Simulation summary

| Crystal | Space group | System | Method | Lattice constant a [Å] | Lattice constant b [Å] | Lattice constant c [Å] | Density [g/cm³] | Mean distance to the nearest neighbour [Å] | Shortest distance from Cl to its first shell of neighbours [Å] | observed |
|---|---|---|---|---|---|---|---|---|---|---|
| C6Al2Cl10N2S4 | P-1 | at 1.5 GPa | HSE06+D3 | 6.801 | 7.067 | 11.28 | 2.147 | 1.753 | 1.675 | C6Al2Cl10N2S4 (P-1): a = 7.202, b = 7.229, c = 11.284 Å (293 K, X-ray diffraction, on the paper's own axes) |